crystal; symmetry; system; experiment; functional; result
Ta2W3CN4; P-6m2; -1% (11-20) biaxial strain; -; DFT (r2SCAN); "a-axis lattice constant 2.902 Å; c 14.24 Å; mass per unit volume 15.56 g/cm³; mean nearest-neighbour distance 2.171 Å; minimum first-shell coordination distance d_min of Ta 2.199 Å; maximum first-shell bond length around tantalum 2.291 Å"
1T-titanium(IV) selenide; -; -; a = 3.54 Å, density 5.26 g/cm³ (hexagonal); r²SCAN+D3(BJ); "a-axis lattice constant 3.536 Å; c 6.030 Å; mass per unit volume 5.233 g/cm³; mean nearest-neighbour distance 2.546 Å; minimum first-shell coordination distance d_min of Ti 2.546 Å; maximum first-shell bond length around titanium 2.546 Å"
wurtzite GeC; P63mc; -; -; DFT-PBEsol; "a-axis lattice constant 3.217 Å; c 5.295 Å; mass per unit volume 5.922 g/cm³; mean nearest-neighbour distance 1.972 Å; minimum first-shell coordination distance d_min of C 1.972 Å; maximum first-shell bond length around carbon 1.984 Å"
TiNb2TaC4; P2/m; -1.2% (100) biaxial strain; -; DFT-PBE; "a-axis lattice constant 5.473 Å; unit-cell parameter b 3.105 Å; c 5.386 Å; mass per unit volume 8.883 g/cm³; mean nearest-neighbour distance 2.201 Å; minimum first-shell coordination distance d_min of Ti 2.190 Å"
Zn2V2Ta2O9; P-3c1; -; -; PBE+U; "a-axis lattice constant 5.284 Å; c 14.49 Å"
MgCuPCl; Pmm2; at 3 GPa; -; DFT-PBE; "a-axis lattice constant 3.365 Å; unit-cell parameter b 4.152 Å; c 5.988 Å; mass per unit volume 3.063 g/cm³; mean nearest-neighbour distance 2.314 Å; minimum first-shell coordination distance d_min of Mg 2.423 Å"
CrMnAs2; Pnnm; -; -; DFT-PBEsol; "a-axis lattice constant 5.394 Å; unit-cell parameter b 6.233 Å; c 3.576 Å; mass per unit volume 7.093 g/cm³; mean nearest-neighbour distance 2.467 Å"
TiTa2V5C4; P3m1; -4.5% biaxial strain in the (0001) plane; -; DFT-PBEsol; "a-axis lattice constant 2.818 Å; c 19.00 Å; mass per unit volume 9.054 g/cm³; mean nearest-neighbour distance 2.014 Å; minimum first-shell coordination distance d_min of Ti 2.069 Å; maximum first-shell bond length around titanium 2.069 Å"
Cs4NiGe2O7; P-1; -; -; PBE+U; "a-axis lattice constant 6.754 Å; unit-cell parameter b 7.667 Å; c 7.767 Å"
Hf3Ge3N8; R3; -; -; DFT-PBE; "a-axis lattice constant 10.13 Å; c 6.477 Å; mass per unit volume 7.486 g/cm³; mean nearest-neighbour distance 1.911 Å"
Ir5PdGe2Si; Amm2; at 3 GPa; -; DFT-PBEsol; "a-axis lattice constant 3.698 Å; unit-cell parameter b 11.07 Å; c 6.265 Å; mass per unit volume 16.07 g/cm³; mean nearest-neighbour distance 2.423 Å; mean radius of the first coordination shell around the iridium site 2.646 Å"
Co3PdNi3; R3; -; -; DFT-PBEsol; "a-axis lattice constant 6.609 Å; c 6.132 Å; mass per unit volume 9.864 g/cm³; mean nearest-neighbour distance 2.432 Å"
ferberite (ferrous tungstate); P2/c; -; a = 4.725, b = 5.696, c = 4.95 Å (neutron powder diffraction, on the paper's own axes), density 7.5 g/cm³ (ferberite, natural mineral); DFT-PBEsol; "a-axis lattice constant 4.648 Å; unit-cell parameter b 5.660 Å; c 4.931 Å; mass per unit volume 7.776 g/cm³; mean nearest-neighbour distance 1.896 Å; angle between the a and c axes of the conventional cell 90.42 degrees"
AuO2F6; P-1; -; a = 4.935, b = 4.98, c = 5.013 Å (single crystal, 151 K, single-crystal X-ray diffraction, on the paper's own axes); r²SCAN+D3(BJ); "a-axis lattice constant 4.722 Å; unit-cell parameter b 4.962 Å; c 5.072 Å; mass per unit volume 5.054 g/cm³; mean nearest-neighbour distance 1.751 Å; minimum first-shell coordination distance d_min of Au 1.917 Å"
TaMo3S8; P-6m2; +1.5% biaxial strain in the (0001) plane; -; PBE+D3(BJ); "a-axis lattice constant 3.236 Å; c 23.94 Å; mass per unit volume 5.548 g/cm³; mean nearest-neighbour distance 2.427 Å; minimum first-shell coordination distance d_min of Mo 2.418 Å; maximum first-shell bond length around molybdenum 2.419 Å"
In3GaAlN5; R3m; -; -; DFT-PBE; "a-axis lattice constant 3.405 Å; c 42.13 Å; mass per unit volume 6.021 g/cm³; mean nearest-neighbour distance 2.044 Å"